TM run on W3MoCu2Al10 (space group P4/mmm) (remark: doubtful: the average over energy may be far from the value at the Fermi level itself, and can even change the other way) finished: near-Fermi-level density of states (DOS, window half-width ≈ 0.4 eV) = 0.160 states/eV per atom
DFT-PBEsol run on orthorhombic Ta2Ag (space group Fmmm, #69), constrained to the Ta2Zn lattice finished: bulk modulus B0 = 221 GPa
DFT (LDA) run on PbAt2 (space group P63mc) finished: directionally averaged hole effective mass (harmonic mean) = 0.548 m0
DFT-HSE06 run on orthorhombic Mg3ZnSeS2Te (space group Pmm2, #25), Pmm2-ordered, unlike-pair fraction 29% finished: V/N = 25 A^3/atom
HISS run on tetragonal Ta2Ir5RuSi4 (space group I4/mmm, #139) finished: computed band gap = 0.0 eV
LAK run on wurtzite-derived Mg2PN3, +1.5% axial strain in the [001] direction finished: V/N = 11 A^3/atom; vs observed: unstrained Mg2PN3 (Cmc21): volume 10.87 Å³/atom (diffraction)
HISS run on La6Co2Ni (space group P-31m) finished: near-Fermi-level density of states (DOS, window half-width ≈ 0.2 eV) = 0.663 states/eV per atom
DFT-r2SCAN run on orthorhombic Nb7C2N5 (space group Immm, #71), (010) in-plane biaxial strain of +1% finished: near-Fermi-level density of states (DOS, window half-width ≈ 0.4 eV) = 0.413 states/eV per atom, energy relative to the unstrained structure = 4.035 meV per atom, half-trace of the in-plane stress tensor (compression negative) = 5.962 GPa
DFT-r2SCAN run on tetragonal Pd4Ni3Ga (space group I4/mmm, #139) finished: computed band gap = 0.0 eV
PET-MAD-S 1.6 (machine-learned potential) run on trigonal ZrSi4C5 (space group P3m1, #156) (remark: doubtful: the cell is unstable against strain in DFT) finished: stiffness matrix element C11 = 394.6 GPa, stiffness matrix element C12 = 94.52 GPa, stiffness matrix element C13 = 66.25 GPa, stiffness matrix element C33 = 456.3 GPa, stiffness matrix element C44 = -52.16 GPa
MS1 run on rhombohedral AuSbO2 (space group R-3m, #166), (0001) in-plane biaxial strain of -2% (remark: doubtful: the gap is so narrow that the bands may be crossed or inverted) finished: computed lowest direct band-gap energy E_dir = 1.724 eV
DFT-r2SCAN run on BaMgCu (space group P4/nmm), +2% biaxial strain in the (001) plane finished: V/N = 30 A^3/atom
DFT-HSE06 run on tetragonal Ta2PtSiGe (space group I4/m, #87) finished: formation energy per atom = -0.5 eV/atom
WC run on tetragonal Rb2AgAuH6 (space group I4/mmm, #139) finished: formation energy per atom = -0.2 eV/atom
HSE12s run on inverse Heusler Fe2CoSi (space group F-43m, #216), (001) in-plane biaxial strain of +3% finished: computed band gap = 0.0 eV
r²SCAN+D3(BJ)-ATM run on orthorhombic Ti3Ru3IrPt2Sn3 (space group Imm2, #44) (remark: doubtful: the average over energy may be far from the value at the Fermi level itself, and can even change the other way) finished: near-Fermi-level density of states (DOS, window half-width ≈ 0.4 eV) = 0.319 states/eV per atom
DFT-PBEsol run on cubic MoFe4Au (space group F-43m, #216), (001) in-plane biaxial strain of -1% (remark: doubtful) finished: near-Fermi-level density of states (DOS, window half-width ≈ 0.2 eV) = 0.875 states/eV per atom, spin polarization near the Fermi level = -17.51 %, largest local magnetic moment (spin contribution) = 1.703 Bohr magnetons, energy relative to the unstrained structure = 3.012 meV per atom, half-trace of the in-plane stress tensor (compression negative) = -3.821 GPa
DFT-HSE06 run on AgSbSe (space group Pnma), +0.8% uniaxial strain along [001] finished: computed lowest direct band-gap energy E_dir = 0.680 eV
vdW-DF2 run on tetragonal Nb3S2 (space group I4/mmm, #139) finished: near-Fermi-level density of states (DOS, window half-width ≈ 0.2 eV) = 0.466 states/eV per atom, G_VRH = 36.82 GPa, VRH Young's modulus = 92.53 GPa, stiffness matrix element C11 = 257.7 GPa, stiffness matrix element C12 = 78.93 GPa, stiffness matrix element C13 = 13.12 GPa
DFT-HSE06 run on rhombohedral Rh2RuAl4 (space group R3m, #160), (0001) in-plane biaxial strain of +1% finished: V/N = 15 A^3/atom
SevenNet-0 (machine-learned potential) run on orthorhombic MnFe5Pt6 (space group Cmmm, #65) (remark: not the ground state) finished: formation energy per atom = -0.2 eV/atom
DFT-PBEsol run on tetragonal Na5CuN2 (space group I4/mmm, #139), uniaxial [001] strain of +1%, laterally clamped finished: near-Fermi-level density of states (DOS, window half-width ≈ 0.2 eV) = 0.433 states/eV per atom, energy relative to the unstrained structure = 0.631 meV per atom, applied uniaxial stress (σ > 0 for tension) = 1.085 GPa
DFT-PBEsol run on cubic ZnNi3O4 (space group Pm-3n, #223) finished: formation energy per atom = -1.0 eV/atom
r²SCAN+rVV10 run on Mo2IrO6 (space group P-3m1) (remark: not the ground state) finished: near-Fermi-level density of states (DOS, window half-width ≈ 0.2 eV) = 0.161 states/eV per atom, spin polarization near the Fermi level = -13.73 %, largest local magnetic moment (spin contribution) = 1.782 Bohr magnetons